Compound, Space group, Case, Functional, Remark, Result, observed
Ti3NbC4, Pm-3m, -, DFT (PBEsol), -, density of electronic states g(E) within roughly 0.4 eV on either side of the Fermi level 0.249 states/eV per atom; GH 202.6 GPa; aggregate Young's modulus Y (VRH) 490.4 GPa; largest normal-mode wavenumber at the simulation cell's Brillouin-zone center 631.7 cm⁻¹; alloy formation enthalpy from the Fm-3m parent compounds TiC and NbC -30.90 meV per atom; VRH Poisson's ratio 0.211, "Ti0.75Nb0.25C (alloy, Fm-3m): Young's modulus = 497 GPa (nanoindentation)"
orthorhombic Sn3WO8, No. 71, -, DFT (PBE), -, density of electronic states g(E) within roughly 0.4 eV on either side of the Fermi level 0.221 states/eV per atom, -
trigonal NiRu2Ga3, No. 164, -, DFT (PBE), -, density of electronic states g(E) within roughly 0.4 eV on either side of the Fermi level 0.278 states/eV per atom, -
hexagonal tantalum diboride, -, -, DFT (PBEsol), doubtful, density of electronic states g(E) within roughly 0.4 eV on either side of the Fermi level 0.307 states/eV per atom, -
HfScB4, Pmmm, -, DFT (PBEsol), -, density of electronic states g(E) within roughly 0.4 eV on either side of the Fermi level 0.197 states/eV per atom; GH 234.2 GPa; aggregate Young's modulus Y (VRH) 526.2 GPa; largest normal-mode wavenumber at the simulation cell's Brillouin-zone center 827.3 cm⁻¹; alloy formation enthalpy from the P6/mmm parent compounds HfB2 and ScB2 -16.99 meV per atom; VRH Poisson's ratio 0.124, -
cubic Si4Ge3C, No. 215, -, DFT (PBEsol), -, density of electronic states g(E) within roughly 0.4 eV on either side of the Fermi level 0.112 states/eV per atom; alloy formation enthalpy from the F-43m parent compounds SiC and SiGe 259.4 meV per atom, -
TiAl, P4/mmm, 3 + 3 superlattice, DFT (PBEsol), -, density of electronic states g(E) within roughly 0.4 eV on either side of the Fermi level 0.944 states/eV per atom; directionally averaged bare plasma frequency 4.242 eV; free-carrier plasma energy in the ab plane 4.463 eV; c-axis Drude plasma frequency 3.760 eV; ⟨ρλ⟩ (orientational average) 10.91 10⁻¹⁶ Ω m²; ab-plane ρ × λ 9.592 10⁻¹⁶ Ω m², -
L10 CuPd, -, -, DFT-LDA, doubtful, density of electronic states g(E) within roughly 0.4 eV on either side of the Fermi level 0.638 states/eV per atom, -
bcc chromium metal, -, -, DFT (PBEsol), doubtful, density of electronic states g(E) within roughly 0.4 eV on either side of the Fermi level 0.737 states/eV per atom; GH 139.0 GPa; aggregate Young's modulus Y (VRH) 358.5 GPa; C11 542.3 GPa; C12 154.7 GPa; C44 111.0 GPa, "shear modulus = 115 GPa (handbook value), Young's modulus = 279 GPa (bcc), C11 = 350 GPa (bcc), C12 = 67.8 GPa (single crystal, 300 K), C44 = 100 GPa (bcc)"
CsCl-type ScPd, -, -, DFT (PBEsol), -, density of electronic states g(E) within roughly 0.4 eV on either side of the Fermi level 0.723 states/eV per atom; GH 42.23 GPa; aggregate Young's modulus Y (VRH) 113.8 GPa; C11 168.9 GPa; C12 101.6 GPa; C44 49.14 GPa, -
orthorhombic RuC2, No. 59, lattice fixed to that of RuB2, DFT (PBEsol), -, density of electronic states g(E) within roughly 0.4 eV on either side of the Fermi level 0.401 states/eV per atom; directionally averaged bare plasma frequency 6.696 eV; ⟨ρλ⟩ (orientational average) 7.557 10⁻¹⁶ Ω m², -
rhombohedral VMo2B6, No. 166, -, DFT (PBE), -, density of electronic states g(E) within roughly 0.4 eV on either side of the Fermi level 0.496 states/eV per atom, -
Ba, Im-3m, -, DFT (PBE), -, density of electronic states g(E) within roughly 0.4 eV on either side of the Fermi level 1.482 states/eV per atom, -
rock-salt SnAs, Fm-3m, -, DFT (PBE), doubtful, density of electronic states g(E) within roughly 0.4 eV on either side of the Fermi level 0.379 states/eV per atom, -
cubic ZrV3, No. 225, -, DFT (PBEsol), -, density of electronic states g(E) within roughly 0.4 eV on either side of the Fermi level 1.716 states/eV per atom; GH 25.72 GPa; aggregate Young's modulus Y (VRH) 73.14 GPa; largest normal-mode wavenumber at the simulation cell's Brillouin-zone center 236.3 cm⁻¹; alloy formation energy referenced to the Im-3m phases of vanadium and zirconium 178.3 meV per atom; VRH Poisson's ratio 0.422, -
rock-salt titanium mononitride, -, -, DFT (PBE), -, density of electronic states g(E) within roughly 0.4 eV on either side of the Fermi level 0.418 states/eV per atom, -